Computed values

RhCo(11-20) slab (space group No. 187), 4.0 Å film | revPBE | magnetization M 1.5 Bohr magnetons per atom
InGaN2 (space group No. 156) | HSE06@PBE | calculated largest E_g near the Fermi energy 1.355 eV | calculated HOMO-LUMO gap 1.355 eV [measured: In0.5Ga0.5N (alloy, wurtzite, P63mc): band gap 1.75 eV (film, 295 K, optical absorption)]